How well do first-principles methods describe NdB4 (P4/mbm)?

Lattice constant c
- experiment: 4.102 Å (tetragonal)
- calculated, HSE06+D3: 4.066 Å
- calculated, r2SCAN+D3: 4.105 Å
- calculated, revTPSS: 4.092 Å
- calculated, DFT-PBEsol: 4.086 Å
- calculated, DFT (LDA): 4.058 Å
- calculated, DFT-PBE: 4.119 Å
- calculated, DFT (r2SCAN): 4.118 Å
- calculated, PBE+D3: 4.088 Å
- calculated, PBE0: 4.105 Å
- calculated, rVV10: 4.138 Å
- calculated, optB88-vdW: 4.125 Å
- calculated, hybrid DFT (HSE06): 4.106 Å
- calculated, r2SCAN+rVV10: 4.113 Å
- calculated, AM05: 4.083 Å

Density
- experiment: 5.83 g/cm³ (tetragonal, theoretical density)
- experiment: 5.82 g/cm³ (X-ray lattice parameters)
- calculated, DFT (r2SCAN): 5.77 g/cm³
- calculated, r2SCAN+rVV10: 5.79 g/cm³
- calculated, DFT-PBE: 5.77 g/cm³

Formation energy
- experiment: -266 kJ/mol, or -0.552 eV per atom (formation enthalpy, give or take 0.016, at 298 K)
- calculated, hybrid DFT (HSE06): -0.617 eV/atom
- calculated, HSE06+D3: -0.679 eV/atom
- calculated, DFT (r2SCAN): -0.63 eV/atom
- calculated, DFT-PBEsol: -0.592 eV/atom
- calculated, DFT (LDA): -0.588 eV/atom
- calculated, SCAN: -0.605 eV/atom
- calculated, revPBE+D3: -0.614 eV/atom
- calculated, MACE-MPA-0 (a learned potential that was trained on PBE), at its own relaxed structure and not DFT's: -0.577 eV/atom
- calculated, RPBE: -0.546 eV/atom
- calculated, vdW-DF3-opt2: -0.595 eV/atom
- calculated, r2SCAN-L: -0.601 eV/atom
- calculated, DFT-PBE: -0.558 eV/atom
- calculated, PBE0: -0.621 eV/atom
- calculated, r2SCANh: -0.644 eV/atom

Lattice constant a
- experiment: 7.219 Å (tetragonal)
- experiment: 7.22 Å
- experiment: 7.217 Å (tetragonal)
- experiment: 7.225 Å (UB4 type)
- calculated, RPBE: 7.281 Å
- calculated, revPBE+D3: 7.164 Å
- calculated, r2SCAN-L: 7.236 Å
- calculated, hybrid DFT (HSE06): 7.213 Å
- calculated, rev-vdW-DF2: 7.219 Å
- calculated, r2SCAN0: 7.219 Å
- calculated, DFT-PBEsol: 7.19 Å
- calculated, r2SCANh: 7.23 Å
- calculated, DFT-PBE: 7.233 Å
- calculated, PBE0: 7.212 Å
- calculated, MS2: 7.182 Å
- calculated, optB86b-vdW: 7.226 Å
- calculated, DFT (LDA): 7.139 Å
- calculated, DFT (r2SCAN): 7.239 Å

Volume
- experiment: 10.56 Å³/atom (diffraction)
- calculated, hybrid DFT (HSE06): 10.68 Å³/atom
- calculated, r2SCAN0: 10.71 Å³/atom
- calculated, r2SCAN+D4: 10.7 Å³/atom
- calculated, optB88-vdW: 10.8 Å³/atom
- calculated, revPBE: 10.94 Å³/atom
- calculated, BEEF-vdW: 10.79 Å³/atom
- calculated, DFT (r2SCAN): 10.8 Å³/atom
- calculated, DFT-PBE: 10.79 Å³/atom
- calculated, PBE0: 10.68 Å³/atom
- calculated, vdW-DF-cx: 10.7 Å³/atom
- calculated, DFT-PBEsol: 10.56 Å³/atom
- calculated, DFT (LDA): 10.34 Å³/atom
- calculated, RPBE: 10.99 Å³/atom
- calculated, HSEsol: 10.54 Å³/atom